Calculated properties

LDA gives Al2AsSb (space group No. 160) (+1% biaxial strain in the (11-20) plane) a cell volume per atom of 26 Å³/atom. MACE-MPA-0 (machine-learned potential) predicts that SrGeO3 (space group No. 155) (at 10 GPa) has a cell volume per atom of 12 Å³/atom. Experiment gives SrGeO3 (C2/c) at ambient pressure a volume of 15.91 Å³/atom (293 K, diffraction). PBEsol gives L21 Ni2MnSi a cell volume per atom of 11 Å³/atom. PBEsol predicts that rock-salt HfC (space group No. 225) (+1.5% uniaxial strain along [001]) has a cell volume per atom of 12 Å³/atom. PBE predicts that Hf3V2Ga3 (space group No. 193) has a cell volume per atom of 17 Å³/atom. PBE gives HfZrO4 (space group No. 7) (+1.5% biaxial strain in the (001) plane) a cell volume per atom of 12 Å³/atom. PBEsol gives PtNi3Cu2Al4 (space group No. 156) (-0.5% biaxial strain in the (10-10) plane) a cell volume per atom of 14 Å³/atom. PBEsol predicts that Ti2PtCu (space group No. 123) has a cell volume per atom of 15 Å³/atom. PET-OMat-S (machine-learned potential) predicts that ZrTiSiGe (space group Pmm2) (-3% uniaxial strain along [100]) has a cell volume per atom of 17 Å³/atom. rev-vdW-DF2 gives AlAs (space group P63/mmc) (at 2 GPa) a cell volume per atom of 23 Å³/atom. In the lab, AlAs (F-43m) at ambient pressure shows a volume of 22.67 Å³/atom (diffraction). r2SCAN+D3(BJ) predicts that BiAlSb2Te6 (space group No. 160) (+2.4% biaxial strain in the (0001) plane) has a cell volume per atom of 32 Å³/atom. PBE predicts that MgCo7O8 (space group No. 156) (remark: not the ground state) has a cell volume per atom of 12 Å³/atom. PBE predicts that CuNiF4 (space group Cmmm) has a cell volume per atom of 12 Å³/atom. WC gives Fe2Ni (space group I4/mmm) (at 1.5 GPa) a cell volume per atom of 11 Å³/atom. LDA predicts that CsKSnF6 (space group No. 156) has a cell volume per atom of 16 Å³/atom. LDA gives Th2CoN3 (space group Immm) a cell volume per atom of 13 Å³/atom. non-SCC DFTB (tight binding) predicts that alpha-quartz SiO2 has a cell volume per atom of 12 Å³/atom. Measurements on SiO2 (P3221) find a volume of 12.54 Å³/atom (diffraction). PBE predicts that W2CoAsP2 (space group C2/m) has a cell volume per atom of 15 Å³/atom. PBE gives SnGeCS (space group No. 160) (at 4 GPa) a cell volume per atom of 19 Å³/atom. PBEsol predicts that α-cristobalite-type CO2 (space group P41212) (at 9 GPa) has a cell volume per atom of 7 Å³/atom. In the lab, CO2 (Pa-3) at ambient pressure shows a volume of 14.82 Å³/atom (150 K, diffraction). MACE-MPA-0 (machine-learned potential) gives SrAl2TiO6 (space group No. 155) a cell volume per atom of 10 Å³/atom. r2SCAN gives GaAl2B2N5 (space group No. 160) (R3m order with 25% unlike pairs) a cell volume per atom of 9 Å³/atom. PET-OMat-S (machine-learned potential) predicts that Hf3NbN4 (space group No. 221) has a cell volume per atom of 11 Å³/atom. CHGNet 0.3.0 (machine-learned potential) predicts that CuNiMn4O8 (space group No. 216) has a cell volume per atom of 11 Å³/atom. MACE-MPA-0 (machine-learned potential) gives InCu7O4 (space group C2/m) (+2.4% biaxial strain in the (001) plane) a cell volume per atom of 15 Å³/atom. PBEsol predicts that Cs2CdS2O6 (space group No. 166) (at 6 GPa) has a cell volume per atom of 16 Å³/atom. GFN1-xTB (tight binding) predicts that HfTi2V3N6 (space group C2/m) (+2% uniaxial strain along [001]) (remark: doubtful: it relaxed to a cell whose proportions differ from the given one's by over 8%) has a cell volume per atom of 9 Å³/atom. LDA gives La2TiFeO6 (space group No. 123) a cell volume per atom of 11 Å³/atom. r2SCAN gives Cr2Au (space group No. 139) (remark: doubtful) a cell volume per atom of 14 Å³/atom. PBE predicts that α-CsPbI3 (space group Pm-3m) has a cell volume per atom of 53 Å³/atom. Experiment gives CsPbI3 (Pnma) a volume of 44.51 Å³/atom (295 K, diffraction). PBEsol gives In3Al2N5 (space group No. 44) a cell volume per atom of 13 Å³/atom. LDA predicts that GaSe (space group No. 12) (remark: doubtful: it relaxed to a cell whose proportions differ from the given one's by over 8%) has a cell volume per atom of 23 Å³/atom. When GaSe (P63/mmc) is measured, the volume is 24.24 Å³/atom (diffraction).